First-principles data

Q: What does GGA-PBEsol give for Heusler MnCo2Si (Fm-3m)?
A: The Debye temperature from elastic constants is 591.3 K.
As measured, it has a Debye temperature of 520 K (calorimetric, low-temperature specific heat).

Task: estimate the r2SCAN+rVV10 result for As₂Ga₃P (I4̄m2, No. 119).
Answer: Debye temperature from elastic constants 377.0 K